Calculations on Be3NbN3 (P63/mmc) with DFT-r2SCAN yield a volume of 7.9 Å³ per atom.
Calculations on strontium molybdate (SrMoO₄) (I4₁/amd) with DFT-PBE yield a volume of 17.3 Å³ per atom. In experiments on SrMoO4 (I41/a), the volume is 14.55 Å³/atom (diffraction).
Calculations on La₃Re₅Si₇ (Pmm2) with DFT-r2SCAN yield a formation energy of -0.52 eV per atom.
Calculations on HfSiO4 (I41/amd) with DFT-r2SCAN yield a magnetic moment of 0.00 μB per atom.
With DFT-HSE06, we obtain for half-Heusler LuNiSb a calculated least direct gap of 1.53 eV and a calculated band gap with spin-orbit coupling of 0.31 eV.
Calculations on Mn3Ge2O8 (C2) with r²SCAN+U yield a calculated least direct gap of 1.77 eV.
Calculations on ThCrAsN (P4/nmm) with DFT-r2SCAN yield a density of 8.30 g/cm³, an energy above competing phases of -13 meV/atom, a cohesive energy of 5.55 eV/atom and a states at Fermi level of 0.53 per eV per atom.
With r²SCAN+D4, we obtain for Bi₄GeS₇ (P3̄m1) a magnetic moment of 0.00 μB per atom.
Calculations on manganese(II) oxide (MnO) (P4/nmm) with DFT-r2SCAN yield a volume of 11.8 Å³ per atom. Experiment gives MnO (Fm-3m) a volume of 10.99 Å³/atom (diffraction).
With DFT-PBE, we obtain for GdBi2O4I (P4/mmm) a magnetic moment of 0.00 μB per atom.
Calculations on BiCoO3 (Pnma) (no spin) with r²SCAN+U yield a formation energy of -1.19 eV per atom.
With DFT-r2SCAN, we obtain for SrMg₂Hf₃N₆ (C2/m) a volume of 12.5 Å³ per atom.
Calculations on RbTaS₃ (Pnma) with r²SCAN+rVV10 yield a density of 4.91 g/cm³, an energy above competing phases of 12 meV/atom and a cohesive energy of 5.00 eV/atom.
With DFT-r2SCAN, we obtain for Mn₂SnSb (Pmmn) a density of 6.89 g/cm³, a cohesive energy of 3.19 eV/atom and a states at Fermi level of 0.351 per eV per atom.
With PBE+U, we obtain for Bi2CoFeO6 (I4mm) a calculated least direct gap of 1.72 eV.
With r²SCAN+U+rVV10, we obtain for gamma-manganese oxyhydroxide (P2₁/c) a calculated band gap of 1.72 eV.